DFT results

formula	symmetry	system	observed	method	remark	result
PbCd2S3	Cc, No. 9	ordered, space group Cc	-	RPBE	-	calculated VBM–CBM gap 2.05 eV
Ga4AsSb3	R3m, No. 160	(0001)-plane biaxial strain: +1.5%	-	MACE-MPA-0+D3(BJ) (machine-learned potential)	-	volume 27.8 A^3/atom
NiIn2	I4/mmm, No. 139	-	-	DFT (PBEsol)	-	enthalpy of formation 0.00 eV/atom
Hf2N2O	P2, No. 3	-	-	DFT (PBEsol)	-	volume 12.2 A^3/atom
Pb3SnSe4	P4/mmm, No. 123	-	-	GFN1-xTB (tight binding)	-	C44 17.53 GPa; ν_VRH 0.289; isotropic aggregate V_P 4.305 km s⁻¹; v_t (polycrystal) 2.347 km s⁻¹; Debye temperature (elastic) 266.5 K
LiCuB2C2	P-3m1, No. 164	-	-	HSEsol	-	calculated VBM–CBM gap 1.45 eV
Co3Cu3Sn2	Pmm2, No. 25	-	-	MACE-MPA-0 (machine-learned potential)	-	enthalpy of formation 0.07 eV/atom
LaYAl2O6	P4/mmm, No. 123	under an applied pressure of 20 GPa	-	DFT (PBEsol)	-	volume 9.5 A^3/atom
n = 3 Ruddlesden–Popper Sr4Ti3O10	-	uniaxial [100] strain of +0.8%	Sr4Ti3O10 (I4/mmm): band gap 3.39 eV (film, 49.3 nm, in the basal plane, ellipsometry and reflectivity)	DFT (PBEsol)	-	calculated VBM–CBM gap 1.81 eV
HfSnO4	Cmmm	+0.8% biaxial strain in the (001) plane	-	DFT (PBE)	-	volume 12.9 A^3/atom
lutetium tantalate (LuTaO4)	I-4m2, No. 119	-	-	DFT (PBE)	-	compression modulus 168 GPa
FeCoPdCu	Pmmm	+3% biaxial strain in the (001) plane, other dimensions held	-	DFT (PBEsol)	-	mean distance to the closest neighbouring atom 2.594 Å; smallest first-neighbour distance of palladium 2.594 Å; maximum first-shell Pd–neighbour separation r_max 2.673 Å
KLaSn2O6	P4/mmm	at 10 GPa	-	DFT (PBEsol)	-	volume 12.7 A^3/atom
stishovite (SiO2)	P42/mnm	-1.2% uniaxial strain along [110]	-	DFT (PBEsol)	-	E(ε) − E(0) 2.251 meV per atom; uniaxial stress (tension positive) -7.217 GPa
CoFe	C2/m, No. 12	-	-	SevenNet-0 (machine-learned potential)	-	enthalpy of formation -0.05 eV/atom
SnBiSbTe4	-	2D slab	-	DFT (PBE)	-	calculated VBM–CBM gap 0.69 eV
Mo3NbS8	P-6m2, No. 187	-	-	r2SCAN+rVV10	doubtful: it includes the strain energy of another functional's geometry	enthalpy of formation -1.09 eV/atom
hexagonal diamond Si	P63/mmc	-0.75% biaxial strain in the (0001) plane	unstrained Si (Fd-3m): smallest direct gap 3.4 eV (300 K)	GW (G0W0 from LDA)	-	calculated minimum vertical band gap 1.744 eV
strontium zinc tungstate (Sr2ZnWO6)	P21/c, No. 14	(001) plane strained biaxially by +2%, remaining dimensions unchanged	-	DFT-LDA	doubtful	E(ε) − E(0) 9.449 meV per atom
silicon carbide (SiC)	Amm2, No. 38	-	SiC (R3m): volume 10.35 Å³/atom (diffraction)	DFT (PBE)	-	volume 11.2 A^3/atom
CdI2-type magnesium bromide	-	-	-	PBE+D3(BJ)	-	volume 26.4 A^3/atom
CsNaPdI2Br4	I-4m2, No. 119	-	-	DFT-LDA	-	volume 30.6 A^3/atom
W2O3Se3	Cmm2, No. 35	under an applied pressure of 4 GPa	-	r2SCAN+rVV10	-	calculated VBM–CBM gap 0.00 eV
LiAlO2	Pna21	-	-	r2SCAN0	-	calculated minimum vertical band gap 8.222 eV
Mg3ZnO4	P-6m2, No. 187	-	-	DFT-LDA	-	enthalpy of formation -2.72 eV/atom
zirconium titanate (ZrTiO4)	Cmmm, No. 65	(100)-plane biaxial strain: -0.8%	-	SevenNet-0+D3(BJ) (machine-learned potential)	-	volume 11.7 A^3/atom
Ti5TaC6	C2/m, No. 12	-	-	DFT (PBEsol)	-	volume 10.1 A^3/atom
AuIn2Sb2	Aea2, No. 41	-	-	RPBE	doubtful	electronic density of states near the Fermi level (within about 0.2 eV) 0.446 states/eV per atom
AuBiO2	P4mm	on the lattice of AgBiO2	-	vdW-DF2	-	calculated VBM–CBM gap 0.00 eV
La3MnBr3	Pm-3m	spins alternating (110) planes	-	DFT (PBE)	doubtful	magnetic moment 0.00 μB per atom
TiGeO4	Pnc2, No. 30	-	-	DFT (PBE)	-	minimum optical phonon frequency ω_min at the Γ point (imaginary modes negative) 147.0 cm-1; average ε_∞ 6.012; direction-averaged n(0) 2.452
zinc selenide (ZnSe)	P63mc, No. 186	constrained to the ZnS lattice	unstrained ZnSe (zincblende, F-43m): highest zone-centre phonon 207 cm⁻¹ (Raman scattering)	DFT (PBEsol)	without LO-TO splitting	highest optical phonon frequency at Γ 289 cm-1